Calculations on ScCo6Ga5 (space group #65) with DFT-r2SCAN yield a cell volume per atom of 12.2 Å3/atom.
In experiments on C4H3Cl2NS (P21/c), the volume is 15.05 Å³/atom (293 K, diffraction). With r2SCAN+rVV10, we obtain for C4H3Cl2NS (space group #14) a cell volume per atom of 14.0 Å3/atom.
Calculations on Ni6Ge2Si (space group #189) with DFT-r2SCAN yield a cell volume per atom of 11.5 Å3/atom.
With DFT-r2SCAN, we obtain for zinc hexafluorozirconate (space group #148) a cell volume per atom of 14.7 Å3/atom.
With DFT-r2SCAN, we obtain for Rb3Ac3ZrO8 (space group #166) a cell volume per atom of 21.1 Å3/atom.
Calculations on HfZrCo (space group #69) with DFT-r2SCAN yield a cell volume per atom of 18.3 Å3/atom.
With DFT-r2SCAN, we obtain for Sr4Ca3 (space group I4/mmm) a cell volume per atom of 50.4 Å3/atom.
With r2SCAN+rVV10, we obtain for Cs3InBi2 (space group #72) a cell volume per atom of 48.2 Å3/atom.
Calculations on Na3Ce2VSe6 (space group #12) with r2SCAN+rVV10 yield a cell volume per atom of 24.8 Å3/atom.
Calculations on Sr3PdIn3Sn2 (space group P-62m) with DFT-r2SCAN yield a cell volume per atom of 28.1 Å3/atom.
Calculations on BaPbSnCl6 (space group #102) with r2SCAN+rVV10 yield a cell volume per atom of 34.3 Å3/atom.
With DFT-r2SCAN, we obtain for Ti2Fe2IrPtAl2 (space group #115) a cell volume per atom of 13.6 Å3/atom.
Calculations on TiNi2Si3 (space group #139) with DFT-r2SCAN yield a cell volume per atom of 13.3 Å3/atom.
With DFT-r2SCAN, we obtain for La6RhPt2 (space group #14) a cell volume per atom of 31.3 Å3/atom.
With DFT-r2SCAN, we obtain for Sc4Ag2InGa (space group R-3m) a cell volume per atom of 20.3 Å3/atom.
Calculations on SrPd2Ga2 (space group I4/mmm) with DFT-r2SCAN yield a cell volume per atom of 20.3 Å3/atom.